First-principles data

| Crystal | Space group | Case | Theory | Remark | Result | lab value |
|---|---|---|---|---|---|---|
| SnZnGe2N4 | Cm | - | PET-MAD-S 1.6 (machine-learned potential) | - | lowest zone-center optical phonon frequency (negative if imaginary) -57.16 cm^-1 | - |
| BaPd2PSb | P4mm | +1% biaxial strain in the (001) plane | PBE | - | volume per atom 24.1 Å³/atom | - |
| rhombohedral InAu2PbSn2 | #160 | - | LDA | - | volume per atom 24.6 Å³/atom | - |
| sulphotsumoite (Bi3Te2S) | - | -2.4% (0001) biaxial strain | PBE+D3(BJ) | - | volume per atom 30.6 Å³/atom | - |
| tetragonal ZrO2 | #137 | - | PBEsol | doubtful | transverse acoustic velocity v_T in polycrystalline form 3.478 km/s; Debye temperature from elastic wave velocities 520.5 K | ZrO2 (phase not stated): transverse speed of sound 3660 m/s (ceramic, sample density 5.70 g/cm3) |
| tetragonal Li4Na2HgPb | #123 | - | SCAN | - | DOS within ~0.2 eV of E_F 0.438 states/eV per atom | - |
| Pd4SiGe3 | I4mm | - | PBE | - | unit-cell parameter a 4.933 angstrom; c-axis length 10.35 angstrom; mass density 8.854 g/cm3; mean nearest-neighbour (NN) spacing 2.560 angstrom; minimum distance from Pd to its nearest neighbors 2.486 angstrom; maximum distance from Pd to its first-shell neighbors 3.024 angstrom | - |
| monoclinic LiNbO2S | #9 | +2.25% (001) biaxial strain | PBEsol | - | unit-cell parameter a 9.737 angstrom; unit-cell parameter b 5.777 angstrom; c-axis length 6.076 angstrom; mass density 4.031 g/cm3; mean nearest-neighbour (NN) spacing 2.019 angstrom; minimum distance from Nb to its nearest neighbors 1.845 angstrom | - |
| monoclinic ordered Ge0.375Si0.625 | #8 | under 4 GPa | r2SCAN | - | calculated direct band gap 0.713 eV | - |
| ScFeCl6 | - | 2D form | HSE06 | - | E_vac − E_CBM 5.61 eV | - |
| tetragonal KLaSn2O6 | #123 | - | PBE+U | doubtful | m_h* (harmonic average over directions) 1.957 m0 | - |
| wurtzite CdSe | - | - | LDA | - | m_h* (harmonic average over directions) 0.131 m0 | hole mass 0.6 m_e |
| rhombohedral YSc2AlN4 | #160 | - | HSE06 | - | calculated direct band gap 2.451 eV | - |
| MgGa2P2 | R-3m | - | MACE-MPA-0 (machine-learned potential) | - | C44 26.89 GPa | - |
| NbCoTe2 | - | sheet, -2% biaxial strain in its plane | PBEsol | - | mean nearest-neighbour (NN) spacing 2.496 angstrom; out-of-plane distance between the outermost atoms 4.739 angstrom; minimum distance from Co to its nearest neighbors 2.439 angstrom; maximum distance from Co to its first-shell neighbors 2.794 angstrom | - |
| rhombohedral ordered Ta1.5Nb1.5Si | #155 | - | PBE | - | DOS within ~0.2 eV of E_F 1.118 states/eV per atom | - |
| hexagonal Sc5C3N | #186 | under 6 GPa | PBEsol | - | unit-cell parameter a 3.655 angstrom; c-axis length 22.57 angstrom; mass density 3.496 g/cm3; mean nearest-neighbour (NN) spacing 2.109 angstrom; minimum distance from Sc to its nearest neighbors 2.046 angstrom; maximum distance from Sc to its first-shell neighbors 2.280 angstrom | - |
| wurtzite H4NF | - | strained +6.75% in shear between [1-100] and [0001] | HSE06@PBE | - | calculated bandgap energy 7.97 eV | - |
| Cu | Fm-3m | -1% biaxial strain in the (001) plane | PBEsol | doubtful | ⟨σ_∥⟩ (tension positive) -1.841 GPa | - |
| anatase HfO2 | #141 | - | PBE | - | calculated direct band gap 4.751 eV | HfO2 (phase not stated): smallest direct gap 5.9 eV |
| alpha-YAl3 | - | -2.4% (0001) biaxial strain | LDA | - | lowest zone-center optical phonon frequency (negative if imaginary) 140.2 cm^-1 | - |
| monoclinic ZrSnCl8 | #3 | - | LDA | - | electron effective mass m* 2.04 m0 | - |
| orthorhombic NbPF | #65 | - | PBEsol | - | maximum distance from Nb to its first-shell neighbors 2.162 angstrom | - |
| rhombohedral Ta2CrC2 | #166 | collinear AFM, moments changing sign from one (11-20) plane to the next | PBEsol | - | volume per atom 11.6 Å³/atom | - |
| orthorhombic Tl4AgAlH8 | #65 | - | PBE | - | DOS within ~0.4 eV of E_F 0.229 states/eV per atom | - |
| monoclinic Ru3RhCo2Al6 | #8 | - | PET-OMat-S (machine-learned potential) | - | volume per atom 12.9 Å³/atom | - |
| hcp Ta | P63/mmc | - | PET-OMat-S (machine-learned potential) | - | volume per atom 18.8 Å³/atom | Ta (P-421m): volume 18.41 Å³/atom (diffraction) |
| monoclinic ordered Sn0.5Ge0.5S0.5Se0.5 | #6 | +3% (001) biaxial strain | rVV10 | - | volume per atom 26.7 Å³/atom | - |
| monoclinic ordered Mg0.25Cd0.25Zn0.5O | #6 | - | r2SCAN | - | volume per atom 12.9 Å³/atom | - |
| argutite (GeO2) | - | - | PBE | - | volume per atom 9.7 Å³/atom | volume 9.26 Å³/atom (diffraction) |
| tetragonal Ba3TaTi2O9 | #123 | uniaxial strain ε = -1.5% along [100] | PBE | - | magnetic moment per atom 0.03 μB/atom | - |
| alpha-NiS | #194 | +3.6% (0001) biaxial strain | MACE-MPA-0 (machine-learned potential) | - | elastic strain energy 20.57 meV/atom; ⟨σ_∥⟩ (tension positive) 6.583 GPa | - |